Simulation summary

A freestanding sheet of rhombohedral bismuth triselenide (1L) was studied in PBE+D3(BJ), where its mean electron mass equals 0.11 m_e.

Within optB88-vdW, a neutral Si interstitial in Ge3Si3N8 (space group C2) (28-atom cell) is found to have a calculated widest gap near the Fermi level of 1.548 eV and a calculated gap between filled and empty levels of 1.548 eV.

A neutral Pt vacancy in Ir7Pt (space group Cmmm) (32-atom cell) was studied in r²SCAN, where its mean outward shift of the defect site's first shell of neighbours equals -0.054 Å and its largest shift of a host atom equals 0.072 Å.

A neutral Ga monovacancy (next to 5 Al and 7 Ga) in ordered Ga₀.₅Al₀.₅ (space group Pm) (Ga-rich environment, 32 atoms per supercell) was studied in GGA-PBEsol, where its defect formation energy equals 0.32 eV.

W on a lattice site in columbium (Nb) (space group I4/mmm) (1-in-32 doping, with +1.5% equibiaxial strain parallel to (001)) was studied in r2SCAN+SOC, where its density of states within about 0.4 eV of the Fermi level equals 1.255 states/eV per atom.

Within GGA-PBE, a S-for-As substitution in ordered InP₀.₅As₀.₅ (space group C222) (biaxial ε∥ = +1% in (110) ({100} in cubic indices), 1/8 substitution) is found to have a lattice constant a of 6.008 Å, a lattice constant b of 6.137 Å, a lattice constant c of 6.131 Å, a mean distance from the doped site to its 4 nearest neighbours of 2.693 Å and a change in volume per atom of 0.139 %.

As measured, Lu2Si2O7 (C2/m) has a = 6.762, b = 8.835, c = 4.711 Å (293 K, X-ray diffraction, on the paper's own axes). Within GGA-PBE, lutetium disilicate (Lu₂Si₂O₇) (space group C2/m) is found to have a lattice constant a of 6.764 Å, a lattice constant b of 8.869 Å and a lattice constant c of 4.761 Å.

A Hf-for-Nb substitution in NbTiSi₂ (space group Immm) (1 out of 8) was studied in PET-OMat-S (machine-learned potential), where its substitution energy equals -0.03 eV.